Q: What does r2SCAN meta-GGA give for trigonal Al2N3Sc [P3m1, trigonal]?
A: The calculated direct band gap is 3.552 eV.

Q: What does PET-MAD-S 1.6 (machine-learned potential) give for tetragonal BaO6PbTi2 [P4/mmm, tetragonal]?
A: The cell volume per atom is 12.4 A^3/atom.

Task: estimate the mBJ result for rutile ZnF2 [P42/mnm] (+0.8% uniaxial strain along [100]).
Answer: hole effective mass (harmonic mean over directions) 2.774 m_e

Q: What does optB88-vdW give for monoclinic Ge2NbSi2Ti [C2, monoclinic]?
A: The formation energy from the elements is -0.28 eV atom⁻¹.

Task: estimate the GGA-PBEsol result for Ce2TiO6 [P-3m1].
Answer: cell volume per atom 11.8 A^3/atom

Task: estimate the r2SCAN meta-GGA result for hexagonal tin dioxide [P6222, hexagonal].
Answer: ρ 3.670 g/cm^3, average nearest-neighbor distance ⟨d_NN⟩ 1.925 Å, a 5.989 Å, lattice parameter c 6.585 Å and average of the 4 shortest interatomic distances from the Sn site 1.925 Å
Experiment gives SnO2 (cassiterite, P42/mnm) a density of 6.95 g/cm³ (single crystal).

Q: What does GGA-PBEsol give for TiNbN2 [P-6m2] (at 4 GPa)?
A: The softest optical mode frequency at q = 0 (negative if unstable) is 210.0 cm^-1.

Q: What does GGA-PBEsol give for a sheet of CdBrI (+0.8% biaxial strain in its plane)?
A: The ΔE vs. the undeformed cell is 0.463 meV/atom and the avg. in-plane σ_2D (tension > 0) is 0.290 N/m.

Q: What does PET-MAD-S 1.6+D3(BJ) (machine-learned potential) give for cinnabar-type cadmium telluride (in the HgTe lattice) (remark: doubtful)?
A: The K_0 is 40 GPa.
When unstrained CdTe (F-43m) is measured, the bulk modulus is 42.4 GPa.

Q: What does GGA-PBEsol give for monoclinic AgCo2Cu2 [C2/m, monoclinic]?
A: The a is 8.019 Å, the cell length b is 3.520 Å, the lattice parameter c is 5.844 Å, the ρ is 9.667 g/cm^3, the average nearest-neighbor distance ⟨d_NN⟩ is 2.494 Å and the β (conventional cell) is 132.7 degrees.

Task: estimate the GGA-PBEsol result for cubic PbTiO3 [Pm-3m] (remark: doubtful).
Answer: conduction-band effective mass 0.66 m_e

Q: What does r²SCAN+D3(BJ)-ATM give for Al2O3 [Pna21] (-1% biaxial strain in the (001) plane)?
A: The cell volume per atom is 8.8 A^3/atom.
Experimentally, unstrained Al2O3 (Pna21) has a volume of 9.03 Å³/atom (diffraction).

Task: estimate the GGA-PBE result for tetragonal GeSiTi2 [P4/mmm, tetragonal] (P = 8 GPa).
Answer: cell volume per atom 14.4 A^3/atom

Q: What does GGA-PBE give for rhombohedral C2NbV [R-3m, rhombohedral]?
A: The cell volume per atom is 10.2 A^3/atom.

Task: estimate the DFT-LDA result for monoclinic HfO4V [Pc, monoclinic].
Answer: maximum local spin moment 0.955 μB

Task: estimate the GGA-PBE result for tetragonal O5SiZn3 [P4/nmm, tetragonal].
Answer: ρ 5.102 g/cm^3, average nearest-neighbor distance ⟨d_NN⟩ 1.812 Å, a 6.466 Å, lattice parameter c 4.737 Å and average distance from the Zn site to its first coordination shell 2.170 Å

Q: What does PET-OMat-S (machine-learned potential) give for monoclinic GeNi4Si3 [Pm, monoclinic]?
A: The K_0 is 156 GPa.

Q: What does GFN1-xTB (tight binding) give for Sn2Ge5Si [Ama2]?
A: The energy difference ΔE with respect to the I-4 ordered configuration is 16.51 meV/atom.

Q: What does GGA-PBEsol give for trigonal C4PdPtRb4 [P-3m1, trigonal] (under biaxial strain of -3% in the (0001) plane)?
A: The cell volume per atom is 24.3 A^3/atom.

Q: What does rev-vdW-DF2 give for rhombohedral S3SnSr [R3m, rhombohedral]?
A: The a is 4.056 Å, the lattice parameter c is 25.40 Å, the ρ is 4.165 g/cm^3, the average nearest-neighbor distance ⟨d_NN⟩ is 2.762 Å, the minimum first-shell coordination distance d_min of Sr is 2.821 Å and the longest Sr bond length in the first coordination shell is 3.098 Å.

Task: estimate the GGA-PBE result for orthorhombic MoO9W2 [Cmmm, orthorhombic] (under biaxial strain of -1.5% in the (010) plane).
Answer: calculated direct band gap 1.030 eV

Task: estimate the LAK result for hexagonal BaGe2LaZn2 [P-6m2, hexagonal].
Answer: density of states N(E) averaged over approximately E_F ± 0.2 eV 0.379 states/eV per atom

Q: What does GGA-PBE give for monoclinic Ge5N8Si [Pm, monoclinic]?
A: The cell volume per atom is 12.3 A^3/atom.

Task: estimate the GGA-PBE result for CsCl-type ruthenium aluminide ([110] axis strained uniaxially by +1.2%).
Answer: ρ 7.801 g/cm^3, average nearest-neighbor distance ⟨d_NN⟩ 2.595 Å, minimum first-shell coordination distance d_min of Ru 2.595 Å, longest Ru bond length in the first coordination shell 2.618 Å and mean lateral strain ε_lat -0.309 %
When unstrained RuAl (CsCl type (B2), Pm-3m) is measured, the density is 7.87 g/cm³ (theoretical density).